Compound	Space group	Method	Lowest zone-center optical phonon frequency (MLIP, imaginary shown as negative) [1/cm]	MLIP highest zone-center phonon frequency without the non-analytical correction [1/cm]	Minimum phonon frequency over cell-doubling q-points with a machine-learned interatomic potential (negative values denote imaginary frequencies) [1/cm]	Largest imaginary phonon frequency from a machine-learning potential (given as negative, 0 if none) [1/cm]	MLIP maximum phonon frequency [1/cm]	MLIP-predicted mean phonon wavenumber [1/cm]	experiment
defect chalcopyrite CdAl2S4	I-4	a learned potential, harmonic, on a structure that the potential relaxed and DFT didn't	92	461	50	0	520	263	highest zone-centre phonon 447 cm⁻¹ (at room temperature, by Raman scattering, on a single crystal)